Calculated properties

## GePd5Sb (P4/mmm, No. 123)
r2SCAN results
volume per atom: 16.2 Å³ per atom

## AmO12Rb2Te3 (R-3m, No. 166)
r2SCAN results
volume per atom: 16.1 Å³ per atom

## Bi2Li3Sm (P-3m1, No. 164)
r2SCAN results
volume per atom: 23.2 Å³ per atom
measured: volume = 22.88 Å³/atom (200 K, diffraction)

## Cl3O2Rb7 (I4/mmm, No. 139)
r2SCAN+rVV10 results
volume per atom: 32.2 Å³ per atom

## dimagnesium germanide (P-62m, No. 189)
r2SCAN results
volume per atom: 19.9 Å³ per atom

## LiHI (C2/m)
r2SCAN+rVV10 results
volume per atom: 26.0 Å³ per atom

## Y5Sc4Rh4 (I4/m)
r2SCAN results
volume per atom: 22.8 Å³ per atom

## K3Sc(IO3)6 (P-1)
r2SCAN results
volume per atom: 16.7 Å³ per atom

## CsPtSn2 (Cmcm, No. 63)
r2SCAN results
volume per atom: 31.4 Å³ per atom

## O2PmPrS (P3m1, No. 156)
r2SCAN results
volume per atom: 18.7 Å³ per atom

## Se4SnV (C2/m, No. 12)
r2SCAN+rVV10 results
volume per atom: 23.3 Å³ per atom

## Cu3I3P4S3 (Pnma, No. 62)
r2SCAN+rVV10 results
volume per atom: 25.6 Å³ per atom